DFT results

We ran r2SCAN+SOC on Pt5Se6Te4 in P3m1 (+0.75% [11-20] uniaxial strain) and found that its DOS near EF (about ±0.4 eV) is 0.316 states/eV per atom.
We ran LAK on PbSnSi2O8 in C2/m and found that its E_form is -2.01 eV/atom.
Measurements on unstrained Ga2Se2Te (I41md) find a volume of 28.26 Å³/atom (diffraction). We ran r2SCANh on Ga2Se2Te in I4_1md (-4.5% biaxial strain parallel to (110)) and found that its volume is 27.3 Å³ per atom.
When CdIr2Ba in R-3m is calculated with HSE, the elastic stiffness constant C33 is 120.7 GPa, the elastic stiffness constant C44 is 8.25 GPa and the Poisson's ratio (Hill) is 0.343.
We ran MACE-MPA-0 (machine-learned potential) on Ba2SiS4 in Ama2 and found that its E_form is -1.57 eV/atom.
We ran PBEsol+D3(BJ) on Sr4Br7Cl in P-43m (remark: doubtful: it includes the strain energy of another functional's geometry) and found that its ΔH_mix relative to SrCl2 (Fm-3m) and SrBr2 (Fm-3m) is 6.107 meV/atom.
We ran SevenNet-0 (machine-learned potential) on ZnAgAu2 in C2/m (remark: doubtful: it relaxed to a cell whose proportions differ from the given one's by over 8%) and found that its incompressibility is 100 GPa.
We ran GGA-PBEsol on AgScSrS3 in Cmcm and found that its incompressibility is 63 GPa.
When Be2ZnCdSe4 in Pc is calculated with r²SCAN, the lowest optical phonon frequency at Γ (imaginary shown as negative) is 53.33 1/cm.
When TiRb2Cl4Br2 in I4/mmm (+0.8% biaxial strain parallel to (001)) is calculated with PET-OMat-S+D3(BJ) (machine-learned potential), the ΔE vs. the undeformed cell is 0.209 meV/atom and the mean in-plane normal stress in the tension-positive convention is 0.141 GPa.
We ran GGA-PBEsol on PtPdGe2 in Pmn2_1 and found that its volume is 16.0 Å³ per atom.
We ran HSE on ZnZr5 in P-62m and found that its volume is 22.0 Å³ per atom.
We ran SevenNet-l3i5 (machine-learned potential) on Ca3SeC3 in P-6m2 (-0.75% [0001] uniaxial strain) and found that its lowest optical phonon frequency at Γ (imaginary shown as negative) is 79.45 1/cm.
When CuCo2Ti3 in P4/mmm is calculated with PBEsol+DMFT, the largest paramagnetic-state d-shell local moment at long times is 0.425 Bohr magnetons, the largest instantaneous d-shell moment m_inst is 1.655 Bohr magnetons and the quasiparticle mass enhancement factor m*/mb is 1.488.
We ran PET-OMat-S (machine-learned potential) on AgCuMg6 in I4/mmm and found that its volume is 19.8 Å³ per atom.
When SnSi7C8 in P-4m2 is calculated with GFN1-xTB (tight binding), the lowest optical phonon frequency at Γ (imaginary shown as negative) is 94.43 1/cm.